Computed values

AgCdInS3 (space group Cc, #9) / r2SCAN+rVV10 / volume 25 Å³ per atom
Mn2Ni9W (space group P4/mmm, #123) / r2SCAN / volume 11 Å³ per atom
Tm3CrO6 (space group R-3) / r2SCAN+U / volume 13 Å³ per atom
GeO8Zr3 (space group I-42m, #121) / r2SCANh / volume 11 Å³ per atom [lab value: volume = 10.91 Å³/atom (diffraction)]
Ca7O16SnV8 (space group C2, #5) / HSE06 / volume 12 Å³ per atom
B3ErLi6O9 (space group P21/c, #14) / r2SCAN / volume 10 Å³ per atom
AsSb2Se2 (space group C2/m, #12) / r2SCAN+rVV10 / volume 27 Å³ per atom
BaN8SrV4 (space group P-31m, #162) / r2SCAN / volume 15 Å³ per atom
CdCu2S2Se2Si (space group C2, #5) / r2SCAN+rVV10 / volume 20 Å³ per atom
SeSn2Te2 (space group R-3m, #166) / r2SCAN+rVV10 / volume 30 Å³ per atom
BiGaTe2 (space group R-3m, #166) / r2SCAN+rVV10 / volume 30 Å³ per atom
LaSi2P6 (space group Cmc21) / r2SCAN / volume 21 Å³ per atom
Cd7Hg8RuSe8Te8 (space group P1, #1) / r2SCAN+rVV10 / volume 31 Å³ per atom
Na2Zn2C12O12·2H2O (space group P21/c, #14) / r2SCAN / volume 11 Å³ per atom
Lu3SbSe2 (space group P-3m1, #164) / r2SCAN+rVV10 / volume 24 Å³ per atom
Bi3Hf4Te (space group P-6m2, #187) / r2SCAN+rVV10 / volume 26 Å³ per atom
PdSrZn (space group Pnma, #62) / r2SCAN / volume 22 Å³ per atom
HoPtSb (space group F-43m, #216) / r2SCAN / volume 23 Å³ per atom
GaTi6Zn (space group P-6m2, #187) / r2SCAN / volume 16 Å³ per atom
Br6Cs2KSb (space group Fm-3m, #225) / r2SCAN+rVV10 / volume 40 Å³ per atom
MnAsO4 (space group P21/c) / r2SCAN+U / volume 12 Å³ per atom [lab value: volume = 11.89 Å³/atom (293 K, diffraction)]
ottemannite Sn2S3 (space group Pnma) / r2SCAN+rVV10 / volume 24 Å³ per atom [lab value: volume = 23.34 Å³/atom (diffraction)]
Mo3O8Zn2 (space group P63mc, #186) / r2SCAN+U+rVV10 / volume 11 Å³ per atom [lab value: volume = 11.00 Å³/atom (18 K, diffraction)]
BaGeO8P2 (space group P-3, #147) / r2SCAN+rVV10 / volume 12 Å³ per atom [lab value: BaGeO8P2 (C2/m): volume = 12.95 Å³/atom (293 K, diffraction)]
beta-Y2Si2O7 (space group C2/m) / r2SCAN / volume 13 Å³ per atom [lab value: volume = 12.91 Å³/atom (100 K, diffraction)]
Be2LaPt2 (space group I4/mmm, #139), no spin / r2SCAN / volume 17 Å³ per atom
NiY2 (space group C2/m, #12) / r2SCAN / volume 25 Å³ per atom
Bi8Ca8Cl48CrK7 (space group P1, #1) / HSEsol / volume 31 Å³ per atom
Al7Gd8O24Sb (space group P-1, #2) / r2SCAN / volume 11 Å³ per atom
Y2(CN2)3 (space group C2/m) / r2SCANh / volume 13 Å³ per atom
Ag3CuIr4(SO4)8 (space group C2/m) / HSE06 / volume 13 Å³ per atom
Ba2AgAl7 (space group P-4m2) / r2SCAN / volume 24 Å³ per atom